Calculated properties

1. orthorhombic Al2NP (Pmn2_1, orthorhombic): GGA-PBEsol arithmetic mean of the Voigt and Reuss shear moduli 51.71 GPa, Young's modulus (Voigt–Reuss–Hill average) 135.6 GPa
2. SrCaF4 (R-3m): PET-MAD-S 1.6 (machine-learned potential) V/N 14.9 Å³ per atom
3. InTaSe4 (Cmmm), on the lattice of BiTaSe4: GGA-PBEsol N(E) within ~0.2 eV of E_F 0.253 states/eV per atom
4. NiIrCl6 (C2), -3% uniaxial strain along [100]: PBE+D3(BJ) maximum distance from Cl to its first-shell neighbors 2.350 Å, average transverse strain 0.749 %
5. orthorhombic Na4Au3 (Cmmm, orthorhombic), +0.5% isotropic strain within the (001) plane: revPBE N(E) within ~0.2 eV of E_F 0.256 states/eV per atom
6. monoclinic HfGe4SiN8 (C2/m, monoclinic): PET-OMat-S (machine-learned potential) K_0 202 GPa
7. trigonal SnSi4C3Ge2 (P3m1, trigonal), at 5 GPa: GFN1-xTB (tight binding) V/N 15.4 Å³ per atom
8. Mg2CdZnO4 (P3m1), +3.6% biaxial strain in the (11-20) plane, other dimensions held: LDA theoretical E_gap 0.72 eV
9. spinel CdAl2O4 (Fd-3m): r²SCAN crystallographic density D_x 5.190 g/cm³, average distance from each atom to its closest neighbor 1.965 Å, lattice constant a 8.386 Å, average nearest-neighbor distance at the 4-coordinate Cd site 2.113 Å
10. trigonal NaCuFeF6 (P321, trigonal): r²SCAN net spin moment 0.44 Bohr magnetons per atom
11. trigonal ZrSe2 (P-3m1, trigonal), uniaxial strain ε = -1% along [1-100]: GFN1-xTB (tight binding) (remark: doubtful: it relaxed to a cell whose proportions differ from the given one's by over 8%) lowest zone-center optical phonon frequency (negative if imaginary) 127.6 1/cm
12. Ge3Hf3N8 (P-6): rSCAN (remark: doubtful: it includes the strain energy of another functional's geometry) enthalpy of formation -0.84 eV atom⁻¹
13. monoclinic LaLuTa2O8 (C2, monoclinic): MACE-MPA-0+D3(BJ) (machine-learned potential) (remark: without LO-TO splitting) ω_max(Γ) 794 1/cm
14. rhombohedral ordered Ga0.5Al0.5As0.5Sb0.5 (R3m, rhombohedral): GGA-PBEsol (remark: doubtful) arithmetic mean of the Voigt and Reuss shear moduli 30.71 GPa, Young's modulus (Voigt–Reuss–Hill average) 78.37 GPa, elastic stiffness constant C11 100.5 GPa, elastic stiffness constant C12 39.38 GPa, elastic stiffness constant C13 31.53 GPa, elastic stiffness constant C33 119.0 GPa
15. tetragonal ordered KTa0.5Nb0.5O3 (P4/mmm, tetragonal), at 4 GPa: GGA-PBEsol (remark: doubtful) electron effective mass m* 0.39 mₑ
16. trigonal WGe2SiO8 (P3, trigonal): rev-vdW-DF2 lattice constant a 5.193 Å, c-axis lattice parameter 10.33 Å, crystallographic density D_x 3.338 g/cm³, average distance from each atom to its closest neighbor 1.721 Å
17. rhombohedral CoAg (R-3m, rhombohedral): r²SCAN N(E) within ~0.2 eV of E_F 0.504 states/eV per atom, mean Fermi speed 5.608 10⁵ m/s, near-E_F spin polarization -50.05 %, largest on-site spin moment 1.992 μ_B
18. trigonal Sn6O (P-31c, trigonal): GFN1-xTB (tight binding) V/N 18.0 Å³ per atom
19. orthorhombic SrTiO3 (Amm2, orthorhombic): r²SCAN V/N 12.0 Å³ per atom; vs measured: SrTiO3 (Pm-3m): volume 11.85 Å³/atom (diffraction)
20. orthorhombic Al3O4 (Imma, orthorhombic), at 1.5 GPa: r²SCAN V/N 9.4 Å³ per atom
21. tetragonal ordered W0.5Mo0.5O3 (P4mm, tetragonal), +2% isotropic strain within the (001) plane: MACE-MPA-0 (machine-learned potential) ΔE vs. the undeformed cell 13.85 meV/atom, average of the two in-plane principal stresses (tension taken as positive) 7.609 GPa
22. orthorhombic SiC (Amm2, orthorhombic), +3% isotropic strain within the (001) plane: HSE06@PBE theoretical E_gap 1.04 eV; vs measured: unstrained SiC (4H, P63mc): band gap 3.28 eV
23. Mo2N (I41/amd), -2% biaxial strain in the (001) plane: MACE-MPA-0 (machine-learned potential) ΔE vs. the undeformed cell 20.01 meV/atom, average of the two in-plane principal stresses (tension taken as positive) -14.38 GPa
24. hexagonal HfNbN2 (P-6m2, hexagonal): TPSS N(E) within ~0.2 eV of E_F 0.343 states/eV per atom, mean Fermi speed 4.577 10⁵ m/s
25. CoCl2, sheet: HSE06 theoretical E_gap 3.89 eV
26. hexagonal RbMgBO3 (P6_3/mmc, hexagonal): PBE0@PBE theoretical minimum direct energy gap 6.863 eV
27. Hf4NbN5 (R-3m): GGA-PBE (remark: doubtful: it includes the strain energy of another functional's geometry) enthalpy of formation -1.51 eV atom⁻¹
28. Zr6FeTe2 (P-62m): GGA-PBE enthalpy of formation -0.54 eV atom⁻¹
29. monoclinic YScSi2O7 (C2, monoclinic): r²SCAN directionally averaged hole effective mass (harmonic mean) 2.424 mₑ
30. wurtzite Si0.5Ge0.5 (P6_3mc, hexagonal), uniaxial strain ε = -1.5% along [11-20]: GGA-PBE (remark: without LO-TO splitting) ω_max(Γ) 402 1/cm; vs measured: Si0.5Ge0.5 (diamond-type random alloy, Fd-3m): highest zone-centre phonon 490 cm⁻¹ (film, 300 K, Raman scattering)
31. L12-ordered Fe3Pd: SevenNet-0 (machine-learned potential) elastic stiffness constant C11 166.7 GPa, elastic stiffness constant C12 167.6 GPa, elastic stiffness constant C44 88.75 GPa
32. Ti4FeIr2Ni (R-3m): GGA-PBE theoretical E_gap 0.00 eV